Simulation summary

According to r²SCAN, BaSnSb₂ (space group I4/mcm) has a volume per atom of 34.3 Å³ per atom. According to HSE06+D3, Ge(CH₅PO₃N₂)₃(HPO₃)(NH₂)₂ (space group P1) has a volume per atom of 9.7 Å³ per atom. According to r²SCAN+U, ZnV3O(PO4)3 (space group P21) has a volume per atom of 12.0 Å³ per atom. When AgAlO2 (Pna21) is measured, the volume is 12.73 Å³/atom (diffraction). At the r²SCANh level, AgAlO₂ (space group Pna2₁) shows a volume per atom of 12.7 Å³ per atom. At the HSE level, Zn₃Al₂S₆ (space group R3) shows a volume per atom of 21.1 Å³ per atom. According to HSE, Ag₂ZnGeTe₂S₂ (space group C2) has a volume per atom of 25.9 Å³ per atom. In experiments on CuInS2 (I-42d), the volume is 21.04 Å³/atom (diffraction). At the HSE level, CuInS₂ (space group Pna2₁) shows a volume per atom of 21.6 Å³ per atom. At the HSE level, Ga4Al2O9 (space group C2/m) shows a volume per atom of 10.1 Å³ per atom. According to HSE, Er₂CI₂ (space group P3̄m1) has a volume per atom of 28.5 Å³ per atom. At the r²SCAN level, TcFeSi (space group P3m1) shows a volume per atom of 12.4 Å³ per atom. According to r²SCAN+D4, Sb₂OSe₂ (space group P4/nmm) has a volume per atom of 22.1 Å³ per atom. When Li2Te2O5 (P21/c) is measured, the volume is 13.79 Å³/atom (diffraction). According to r²SCAN+D4, Li₂Te₂O₅ (space group P2₁/c) has a volume per atom of 13.7 Å³ per atom. At the r²SCAN+rVV10 level, NaCuMnTe₂ (space group P3m1) shows a volume per atom of 24.9 Å³ per atom. Measurements on RbTaO3 (C2/m) find a volume of 16.53 Å³/atom (diffraction). According to r²SCAN, monoclinic RbTaO3 (space group C2/m) has a volume per atom of 16.7 Å³ per atom. According to r²SCAN+rVV10, MgRhSn₄ (space group I4/mcm) has a volume per atom of 22.0 Å³ per atom. At the HSE level, SrPb15Zr16O48 (space group Imm2) shows a volume per atom of 14.5 Å³ per atom.